Q: What does PW91 give for ZrPtGe2(100) (#31) (4.1 Å thick film)?
A: The work function is 4.35 eV.

Q: What does DFT-PBEsol give for RuCuAl4(101) (#123) (6.7 Å thick film)?
A: The work function is 4.36 eV.

Task: estimate the DFT-PBE result for the (100) surface of NiZnAl2 (P21/m) (12.4 Å film).
Answer: work function 4.12 eV

Task: estimate the DFT-PBEsol result for B31 nickel monosilicide(001) (8.4 Å thick film).
Answer: work function 4.58 eV
Experiment gives NiSi (Pnma) a work function of 4.82 eV.

Task: estimate the DFT (LDA) result for ordered Mg0.5Zn0.5O(010) (#65) (11.6 Å thick film).
Answer: work function 5.25 eV

Task: estimate the DFT-HSE06 result for the (100) surface of ZrSiS (P4/nmm) (8.8 Å film).
Answer: work function 4.30 eV

Q: What does DFT-PBE give for a (010) film of Ca2PdCd (about 8 Å thick (on the ordered crystal's own axes), with Ba for the outermost Ca)?
A: The work function is 2.41 eV.

Task: estimate the DFT-PBE result for a (100) film of InBi (about 12 Å thick, with P for the outermost Bi).
Answer: work function 4.20 eV

Task: estimate the rSCAN result for dhcp cobalt(0001) (13.9 Å thick film).
Answer: work function 5.11 eV
Measurements on Co (hcp, P63/mmc) find a work function of 5.1 eV ((0001) face, 300 K, photoemission).

Q: What does DFT-r2SCAN give for the (10-10) surface of delta′-NbN (P63/mmc) (5.1 Å film)?
A: The work function is 3.61 eV.
As measured, NbN (phase not stated) has a work function of 3.92 eV.

Q: What does DFT-PBE give for the (110) surface of rock-salt SnSe (Fm-3m) (10.5 Å film)?
A: The work function is 4.09 eV.
In the lab, SnSe (Pnma) shows a work function of 3.9 eV.

Task: estimate the DFT-PBE result for the (11-20) surface of CaGa2GeTe (P63mc) (6.4 Å film).
Answer: work function 3.89 eV